Relaxed structures from a DFT study of interstitial Ta in HfS2 (P-3m1)

They can include metastable forms and reference structures, such as a clean host or a free molecule. Learned potentials proposed many of the starting structures, and made any amorphous part.

A periodic cell (Hf18S36Ta, charge +2, net moment 1 μB), relaxed in HSE06:
55
Lattice="10.8913 0 0 5.4457 9.4321 0 0 0 11.7602" pbc="T T T"
Hf 3.667 0.037 0
Hf 7.24 0.03 0.009
Hf 9.038 3.158 0.005
Hf 3.645 6.258 0.017
Hf 7.257 6.252 0.005
Hf 5.45 3.147 0.108
Hf 10.902 6.293 0.052
S 3.62 2.09 1.485
S 7.292 2.087 1.49
S 10.922 2.076 1.511
S 9.064 5.233 1.455
S 12.725 5.233 1.455
S 5.457 5.269 1.491
S 7.26 8.422 1.511
S 10.897 8.401 1.455
S 14.539 8.399 1.499
Ta 0.002 0.002 2.937
S 1.803 1.037 4.374
S 5.444 1.034 4.419
S 9.081 1.014 4.362
S 3.616 4.203 4.418
S 7.277 4.204 4.419
S 10.884 4.168 4.383
S 9.049 7.349 4.381
S 12.72 7.346 4.389
S 5.42 7.359 4.362
Hf 5.438 3.142 5.821
Hf 10.89 6.29 5.765
Hf 9.084 3.183 5.869
Hf 12.696 3.178 5.857
Hf 7.305 6.279 5.868
Hf 14.475 6.28 5.879
Hf 9.101 9.404 5.864
Hf 12.673 9.4 5.874
Hf 16.331 9.43 5.954
S 3.606 2.085 7.25
S 7.279 2.083 7.247
S 5.444 5.266 7.244
S 10.891 2.117 7.298
S 9.101 5.255 7.28
S 12.666 5.256 7.272
S 10.887 8.345 7.274
S 7.278 8.374 7.302
S 14.497 8.374 7.314
S 1.844 1.062 10.32
S 9.063 1.062 10.332
S 5.45 7.319 10.336
S 5.454 1.092 10.36
S 3.674 4.18 10.36
S 7.24 4.181 10.354
S 10.898 4.17 10.388
S 12.734 7.349 10.383
S 9.062 7.353 10.386
Hf 0.01 0.007 11.68
Hf 1.866 3.156 11.755

A periodic cell (Hf18S36Ta, charge +5), relaxed in DD-RSH-CAM:
55
Lattice="10.8913 0 0 5.4457 9.4321 0 0 0 11.7602" pbc="T T T"
Hf 1.889 3.188 0.001
Hf 9.007 3.181 0.002
Hf 3.628 6.218 0.008
Hf 7.261 6.214 0.005
Hf 10.888 6.285 0.022
Hf 5.448 3.145 0.186
S 10.89 1.968 1.486
S 3.592 2.072 1.508
S 7.304 2.066 1.503
S 9.064 5.231 1.46
S 12.716 5.236 1.46
S 5.446 5.29 1.507
S 7.147 8.447 1.478
S 10.896 8.397 1.456
S 14.63 8.449 1.484
Ta 10.89 0.004 2.936
S 1.711 0.985 4.39
S 5.449 1.038 4.42
S 9.193 0.99 4.393
S 10.894 4.145 4.367
S 3.624 4.202 4.413
S 7.279 4.203 4.413
S 9.038 7.369 4.369
S 12.749 7.365 4.364
S 5.453 7.468 4.386
Hf 10.894 6.291 5.686
Hf 5.454 3.153 5.852
Hf 9.081 3.222 5.871
Hf 12.712 3.218 5.865
Hf 7.332 6.256 5.869
Hf 14.452 6.252 5.871
Hf 9.141 9.402 5.877
Hf 12.637 9.392 5.878
Hf 16.332 9.43 6.229
S 3.594 2.081 7.245
S 7.306 2.07 7.244
S 5.445 5.298 7.239
S 10.9 2.172 7.345
S 9.129 5.272 7.268
S 12.659 5.271 7.265
S 10.896 8.327 7.273
S 7.327 8.354 7.348
S 14.462 8.348 7.351
S 1.881 1.088 10.287
S 9.014 1.082 10.286
S 5.441 7.263 10.289
S 5.445 1.109 10.361
S 10.894 4.139 10.395
S 3.683 4.165 10.367
S 7.212 4.166 10.364
S 9.034 7.364 10.389
S 12.747 7.355 10.387
Hf 0.009 0.004 11.405
Hf 3.706 0.039 11.759
Hf 7.199 0.033 11.755

A periodic cell (Hf18S36Ta, charge +4, net moment 1 μB), relaxed in DD-RSH-CAM:
55
Lattice="10.8913 0 0 5.4457 9.4321 0 0 0 11.7602" pbc="T T T"
Hf 7.261 6.225 -0.001
Hf 10.888 6.278 0.022
Hf 5.445 3.137 0.157
S 7.164 8.429 1.426
S 14.616 8.433 1.434
S 10.889 1.968 1.473
S 3.594 2.069 1.496
S 7.299 2.063 1.489
S 9.061 5.222 1.451
S 12.718 5.229 1.454
S 5.443 5.282 1.494
S 10.894 8.385 1.454
Ta 0.002 0.002 2.937
S 1.726 1.002 4.439
S 9.177 1.007 4.448
S 5.446 1.05 4.419
S 3.624 4.207 4.42
S 7.279 4.215 4.422
S 10.898 4.154 4.38
S 9.042 7.373 4.383
S 12.747 7.367 4.378
S 5.452 7.468 4.401
Hf 10.896 6.299 5.717
Hf 5.453 3.158 5.852
Hf 9.08 3.211 5.874
Hf 12.714 3.205 5.875
Hf 7.329 6.271 5.884
Hf 14.46 6.261 5.88
Hf 9.13 9.423 5.882
Hf 12.653 9.416 5.876
Hf 10.896 0.041 6.228
S 3.609 2.097 7.267
S 7.295 2.087 7.263
S 5.448 5.295 7.251
S 9.125 5.277 7.28
S 12.666 5.277 7.277
S 10.896 8.345 7.276
S 14.47 8.355 7.348
S 10.899 2.195 7.382
S 7.324 8.361 7.361
S 1.871 1.081 10.285
S 9.016 1.075 10.273
S 5.442 7.242 10.251
S 5.445 1.092 10.358
S 10.894 4.142 10.382
S 3.675 4.159 10.356
S 7.216 4.159 10.353
S 9.046 7.348 10.371
S 12.732 7.338 10.367
Hf 5.446 9.395 11.405
Hf 9.014 3.165 11.75
Hf 3.688 0.02 11.757
Hf 7.211 0.012 11.752
Hf 1.881 3.175 11.753
Hf 3.628 6.231 11.759

A periodic cell (Hf18S36Ta, charge +3), relaxed in DD-RSH-CAM:
55
Lattice="10.8913 0 0 5.4457 9.4321 0 0 0 11.7602" pbc="T T T"
Hf 7.227 0.027 0.004
Hf 3.638 6.247 0.009
Hf 10.892 6.282 0.062
Hf 5.45 3.147 0.152
S 3.604 2.081 1.497
S 7.301 2.08 1.496
S 10.901 2.062 1.53
S 9.054 5.226 1.459
S 12.725 5.229 1.462
S 5.454 5.282 1.497
S 7.239 8.411 1.527
S 10.891 8.398 1.46
S 14.55 8.404 1.523
Ta 0.002 0.002 2.936
S 1.791 1.032 4.35
S 9.103 1.025 4.347
S 5.44 7.373 4.342
S 5.452 1.035 4.412
S 3.616 4.209 4.413
S 7.286 4.21 4.417
S 10.889 4.154 4.376
S 9.04 7.358 4.378
S 12.735 7.356 4.375
Hf 10.891 6.289 5.721
Hf 5.448 3.151 5.811
Hf 9.084 3.193 5.878
Hf 12.702 3.189 5.865
Hf 7.311 6.275 5.882
Hf 14.465 6.274 5.881
Hf 9.113 9.41 5.869
Hf 12.662 9.399 5.877
Hf 10.89 0.003 5.965
S 3.612 2.091 7.244
S 7.284 2.08 7.246
S 5.441 5.274 7.242
S 10.895 2.119 7.306
S 9.117 5.264 7.274
S 12.663 5.263 7.269
S 10.89 8.337 7.269
S 7.282 8.38 7.307
S 14.508 8.379 7.311
S 1.834 1.059 10.325
S 9.062 1.058 10.329
S 5.446 7.314 10.327
S 5.45 1.099 10.364
S 3.679 4.174 10.364
S 7.224 4.173 10.358
S 10.899 4.161 10.389
S 12.727 7.345 10.391
S 9.059 7.355 10.387
Hf 5.453 9.43 11.669
Hf 3.679 0.035 11.757
Hf 1.874 3.166 11.752
Hf 9.03 3.164 11.751
Hf 7.259 6.244 11.755

A periodic cell (Hf18S36Ta, charge +1, net moment 2 μB), relaxed in DD-RSH-CAM:
55
Lattice="10.8913 0 0 5.4457 9.4321 0 0 0 11.7602" pbc="T T T"
Hf 3.658 0.028 0.017
Hf 7.249 0.021 0.02
Hf 1.855 3.152 0.012
Hf 9.059 3.157 0.019
Hf 3.645 6.268 0.026
Hf 7.266 6.268 0.019
Hf 5.451 3.147 0.116
Hf 10.905 6.295 0.064
S 3.616 2.086 1.497
S 7.296 2.083 1.496
S 10.911 2.094 1.506
S 9.071 5.236 1.466
S 12.721 5.235 1.467
S 5.457 5.272 1.499
S 7.269 8.403 1.51
S 10.896 8.393 1.468
S 14.54 8.395 1.508
Ta 0.002 0.002 2.937
S 1.802 1.041 4.365
S 5.446 1.044 4.405
S 9.072 1.033 4.362
S 3.619 4.201 4.405
S 7.27 4.198 4.408
S 10.884 4.163 4.375
S 5.431 7.342 4.367
S 12.725 7.35 4.376
S 9.045 7.354 4.378
Hf 5.435 3.142 5.809
Hf 12.696 3.167 5.847
Hf 10.89 6.289 5.758
Hf 9.075 3.167 5.854
Hf 7.281 6.278 5.855
Hf 14.487 6.282 5.861
Hf 9.092 9.417 5.853
Hf 12.683 9.409 5.856
Hf 16.318 9.424 5.932
S 7.269 2.085 7.248
S 5.436 5.256 7.249
S 3.611 2.093 7.252
S 10.889 2.118 7.291
S 9.1 5.253 7.261
S 12.668 5.252 7.263
S 10.885 8.348 7.262
S 7.275 8.373 7.291
S 14.491 8.369 7.311
S 1.85 1.066 10.322
S 9.065 1.063 10.341
S 5.452 7.319 10.343
S 5.456 1.088 10.371
S 3.673 4.184 10.371
S 7.241 4.183 10.372
S 10.905 4.179 10.385
S 12.73 7.344 10.382
S 9.072 7.352 10.386
Hf 0.022 0.014 11.701

A periodic cell (Hf18S36Ta, net moment 1 μB), relaxed in DD-RSH-CAM:
55
Lattice="10.8913 0 0 5.4457 9.4321 0 0 0 11.7602" pbc="T T T"
Hf 3.656 0.025 0.029
Hf 7.251 0.021 0.031
Hf 1.851 3.152 0.021
Hf 9.06 3.151 0.036
Hf 3.65 6.267 0.034
Hf 7.261 6.262 0.028
Hf 5.45 3.145 0.106
Hf 10.906 6.292 0.062
S 3.621 2.083 1.499
S 7.291 2.076 1.505
S 10.923 2.093 1.524
S 9.072 5.233 1.476
S 12.717 5.234 1.471
S 5.457 5.262 1.508
S 7.274 8.398 1.525
S 10.898 8.384 1.472
S 14.533 8.384 1.522
Ta 0.002 0.002 2.937
S 9.067 1.038 4.347
S 5.418 7.343 4.35
S 1.807 1.052 4.352
S 5.444 1.052 4.401
S 3.623 4.202 4.402
S 7.269 4.202 4.397
S 10.884 4.174 4.365
S 9.05 7.36 4.369
S 12.72 7.352 4.374
Hf 5.434 3.145 5.811
Hf 9.081 3.174 5.845
Hf 12.691 3.169 5.84
Hf 7.281 6.284 5.837
Hf 10.892 6.29 5.767
Hf 9.091 9.415 5.843
Hf 12.686 9.41 5.844
Hf 14.491 6.284 5.852
Hf 16.322 9.425 5.913
S 7.271 2.086 7.238
S 5.439 5.256 7.244
S 3.609 2.092 7.25
S 10.887 2.118 7.284
S 9.089 5.25 7.262
S 12.67 5.249 7.268
S 7.273 8.372 7.281
S 10.886 8.35 7.264
S 14.488 8.37 7.295
S 1.853 1.065 10.339
S 5.456 1.085 10.369
S 9.067 1.064 10.352
S 3.671 4.187 10.366
S 7.252 4.186 10.371
S 10.902 4.18 10.39
S 5.455 7.319 10.351
S 9.07 7.35 10.395
S 12.732 7.344 10.383
Hf 0.018 0.011 11.72

A periodic cell (Hf18S36Ta, charge -1), relaxed in DD-RSH-CAM:
55
Lattice="10.8913 0 0 5.4457 9.4321 0 0 0 11.7602" pbc="T T T"
Hf 3.666 0.036 0.034
Hf 7.255 0.034 0.036
Hf 9.058 3.147 0.035
Hf 1.858 3.155 0.031
Hf 3.666 6.26 0.043
Hf 7.254 6.263 0.02
Hf 5.45 3.141 0.107
Hf 10.902 6.292 0.062
S 3.621 2.089 1.507
S 7.298 2.082 1.513
S 9.063 5.235 1.489
S 12.72 5.242 1.472
S 5.464 5.267 1.515
S 10.902 8.39 1.472
S 14.524 8.382 1.543
S 10.954 2.09 1.565
S 7.284 8.431 1.557
Ta 0.002 0.002 2.936
S 9.057 1.005 4.316
S 1.817 1.054 4.33
S 5.387 7.346 4.307
S 5.44 1.047 4.402
S 3.621 4.194 4.401
S 7.278 4.2 4.384
S 10.877 4.168 4.358
S 12.721 7.346 4.367
S 9.043 7.354 4.361
Hf 5.439 3.145 5.811
Hf 12.676 3.177 5.83
Hf 7.282 6.288 5.839
Hf 10.891 6.294 5.766
Hf 14.484 6.28 5.843
Hf 9.086 9.402 5.837
Hf 12.675 9.4 5.839
Hf 9.087 3.172 5.854
Hf 16.317 9.416 5.883
S 3.592 2.087 7.236
S 7.263 2.082 7.226
S 5.436 5.247 7.232
S 10.886 2.106 7.285
S 9.082 5.248 7.264
S 12.662 5.254 7.275
S 10.88 8.346 7.279
S 7.267 8.363 7.284
S 14.48 8.363 7.278
S 9.073 1.073 10.349
S 5.456 7.33 10.348
S 1.861 1.073 10.356
S 5.462 1.09 10.354
S 3.68 4.182 10.358
S 7.259 4.188 10.369
S 10.905 4.188 10.404
S 12.749 7.349 10.397
S 9.077 7.354 10.407
Hf 0.023 0.02 11.75

A periodic cell (Hf18S36Ta, charge +3, net moment 2 μB), relaxed in DD-RSH-CAM:
55
Lattice="10.8913 0 0 5.4457 9.4321 0 0 0 11.7602" pbc="T T T"
Hf 3.683 0.032 0.002
Hf 7.225 0.021 0.003
Hf 1.869 3.172 -0.001
Hf 9.027 3.164 0.005
Hf 3.635 6.246 0.016
Hf 7.253 6.238 0.007
Hf 10.897 6.287 0.046
Hf 5.444 3.145 0.147
S 10.91 2.023 1.465
S 3.605 2.081 1.496
S 7.301 2.076 1.495
S 9.058 5.23 1.458
S 12.723 5.234 1.463
S 5.452 5.28 1.501
S 7.205 8.436 1.462
S 10.897 8.396 1.46
S 14.581 8.419 1.455
Ta 0.002 0.002 2.937
S 1.76 1.017 4.418
S 5.443 1.039 4.413
S 9.137 1 4.414
S 3.619 4.202 4.411
S 7.282 4.208 4.415
S 10.889 4.157 4.372
S 5.431 7.412 4.408
S 9.041 7.36 4.377
S 12.735 7.355 4.377
Hf 10.896 6.291 5.727
Hf 5.445 3.148 5.827
Hf 9.088 3.201 5.867
Hf 12.705 3.191 5.857
Hf 7.316 6.274 5.868
Hf 14.471 6.264 5.874
Hf 9.114 9.412 5.87
Hf 12.656 9.403 5.871
Hf 0.01 0.001 6.125
S 7.29 2.082 7.243
S 5.445 5.277 7.242
S 3.606 2.091 7.25
S 10.895 2.154 7.34
S 9.113 5.263 7.274
S 12.661 5.263 7.267
S 10.89 8.334 7.27
S 7.315 8.36 7.349
S 14.476 8.361 7.336
S 1.865 1.076 10.297
S 9.027 1.075 10.288
S 5.444 7.282 10.292
S 5.45 1.101 10.364
S 3.679 4.173 10.366
S 7.228 4.174 10.361
S 10.897 4.159 10.389
S 12.735 7.343 10.382
S 9.052 7.353 10.391
Hf 10.888 0.001 11.509

A periodic cell (Hf18S36Ta, charge +2, net moment 3 μB), relaxed in DD-RSH-CAM with forces of up to 0.12 eV/Å left:
55
Lattice="10.8913 0 0 5.4457 9.4321 0 0 0 11.7602" pbc="T T T"
Hf 3.672 0.021 0
Hf 7.238 0.017 0
Hf 9.048 3.171 0.01
Hf 3.636 6.26 0.01
Hf 7.271 6.255 0.009
Hf 10.9 6.295 0.041
Hf 5.45 3.147 0.118
S 10.905 2.039 1.436
S 7.217 8.427 1.438
S 14.581 8.42 1.442
S 3.607 2.08 1.482
S 7.301 2.076 1.483
S 9.073 5.24 1.46
S 12.719 5.239 1.457
S 5.454 5.282 1.487
S 10.898 8.395 1.456
Ta 0.002 0.002 2.936
S 1.76 1.016 4.431
S 5.445 1.043 4.418
S 9.123 1.009 4.433
S 3.62 4.198 4.415
S 7.268 4.194 4.413
S 10.888 4.154 4.386
S 5.436 7.398 4.437
S 9.039 7.359 4.392
S 12.736 7.354 4.39
Hf 5.439 3.145 5.832
Hf 10.893 6.288 5.755
Hf 9.071 3.179 5.864
Hf 12.705 3.176 5.863
Hf 7.29 6.262 5.864
Hf 14.485 6.267 5.875
Hf 9.105 9.421 5.873
Hf 12.671 9.413 5.873
Hf 16.321 9.427 6.117
S 3.613 2.096 7.267
S 7.272 2.086 7.262
S 10.89 2.155 7.346
S 5.44 5.259 7.263
S 9.109 5.257 7.273
S 12.665 5.256 7.274
S 10.888 8.341 7.274
S 7.308 8.353 7.342
S 14.465 8.352 7.361
S 1.876 1.083 10.275
S 9.032 1.083 10.287
S 5.452 7.282 10.29
S 5.454 1.095 10.358
S 3.678 4.179 10.361
S 7.233 4.178 10.359
S 10.899 4.178 10.374
S 9.068 7.35 10.369
S 12.728 7.342 10.368
Hf 0.017 0.011 11.516
Hf 1.857 3.169 11.759

A periodic cell (Hf18S36Ta, charge +2, net moment 1 μB), relaxed in DD-RSH-CAM:
55
Lattice="10.8913 0 0 5.4457 9.4321 0 0 0 11.7602" pbc="T T T"
Hf 7.24 0.03 0.008
Hf 9.039 3.158 0.003
Hf 3.644 6.257 0.016
Hf 7.257 6.252 0.004
Hf 5.45 3.147 0.111
Hf 10.902 6.293 0.052
S 3.618 2.089 1.488
S 7.294 2.087 1.493
S 10.921 2.075 1.508
S 9.063 5.232 1.458
S 12.725 5.233 1.458
S 5.457 5.271 1.495
S 7.258 8.423 1.507
S 10.896 8.401 1.457
S 14.541 8.4 1.494
Ta 0.002 0.002 2.937
S 1.8 1.036 4.379
S 5.444 1.034 4.417
S 9.084 1.013 4.367
S 3.616 4.203 4.415
S 7.278 4.204 4.417
S 10.884 4.165 4.379
S 9.047 7.349 4.378
S 12.723 7.347 4.386
S 5.42 7.361 4.365
Hf 5.439 3.142 5.822
Hf 10.89 6.29 5.762
Hf 9.085 3.184 5.87
Hf 12.697 3.178 5.857
Hf 7.304 6.279 5.87
Hf 14.475 6.28 5.88
Hf 9.1 9.404 5.865
Hf 12.674 9.4 5.875
Hf 16.331 9.429 5.967
S 5.444 5.265 7.25
S 3.607 2.086 7.254
S 7.279 2.084 7.252
S 10.891 2.12 7.306
S 9.102 5.256 7.283
S 12.665 5.257 7.274
S 10.887 8.343 7.276
S 7.28 8.372 7.31
S 14.495 8.372 7.322
S 1.846 1.064 10.311
S 9.06 1.064 10.324
S 5.45 7.316 10.329
S 5.453 1.094 10.357
S 3.675 4.179 10.358
S 7.239 4.18 10.351
S 10.898 4.171 10.383
S 12.734 7.348 10.38
S 9.062 7.352 10.381
Hf 0.01 0.008 11.667
Hf 3.667 0.036 11.759
Hf 1.866 3.157 11.753
